Computed values

PET-OMat-S (machine-learned potential) predicts that Y3Hf3CoHg2 [Amm2] has a softest optical mode frequency at q = 0 (negative if unstable) of 37.79 1/cm.

PET-OMAD-S (machine-learned potential) predicts that Al2B2N3P [Amm2, orthorhombic] has a softest optical mode frequency at q = 0 (negative if unstable) of 55.91 1/cm.

GGA-PBEsol gives BiLi [P4/mmm, tetragonal] (under an applied pressure of 4 GPa) a softest optical mode frequency at q = 0 (negative if unstable) of 230.2 1/cm.

SevenNet-0 (machine-learned potential) predicts that NbScSn2O6 [P4/mmm, tetragonal] has a softest optical mode frequency at q = 0 (negative if unstable) of -244.4 1/cm.

PET-OMat-S+D3(BJ) (machine-learned potential) gives InB5N3P3 [Amm2, orthorhombic] a softest optical mode frequency at q = 0 (negative if unstable) of -250.6 1/cm.

PET-MAD-S 1.6 (machine-learned potential) gives GaAl3Sb4 [Amm2] a softest optical mode frequency at q = 0 (negative if unstable) of 42.31 1/cm.

GGA-PBE predicts that γ-Si3N4 [Fd-3m] (-0.5% biaxial strain in the (001) plane) has a softest optical mode frequency at q = 0 (negative if unstable) of 304.1 1/cm, a mean electronic dielectric constant ε∞ of 5.273, a directionally averaged long-wavelength refractive index of 2.296 and a ne − no of 0.008. Experiment gives unstrained Si3N4 (amorphous) an electronic permittivity of 3.8. Experiment gives unstrained Si3N4 (hexagonal) a refractive index of 2.04 (at 589.3 nm).

rVV10 predicts that BiSnSbSe4 [R3m, rhombohedral] has a softest optical mode frequency at q = 0 (negative if unstable) of 30.95 1/cm.

GGA-PBEsol gives In2Cu2SeS3 [C2, monoclinic] a softest optical mode frequency at q = 0 (negative if unstable) of 66.50 1/cm.

GGA-PBE gives cristobalite-type boron phosphate ((001) in-plane biaxial strain of -3%) a softest optical mode frequency at q = 0 (negative if unstable) of 234.1 1/cm, a mean electronic dielectric constant ε∞ of 2.648, a directionally averaged long-wavelength refractive index of 1.627 and a ne − no of 0.022. As measured, unstrained BPO4 (I-4) has a size of the birefringence of 0.0056 (at 589 nm). As measured, unstrained BPO4 (high-cristobalite type, I-4) has a refractive index of 1.597 (at 589 nm, mean index). As measured, unstrained BPO4 (tetragonal I-4) has an electronic permittivity of 2.7 (single crystal, in the basal plane, 300 K, FTIR reflectivity).

optB88-vdW predicts that SnAgMgLi [F-43m, cubic] has a softest optical mode frequency at q = 0 (negative if unstable) of 112.9 1/cm.

PET-OMat-S (machine-learned potential) predicts that Al2B2N3As [Pmm2, orthorhombic] has a softest optical mode frequency at q = 0 (negative if unstable) of -186.6 1/cm.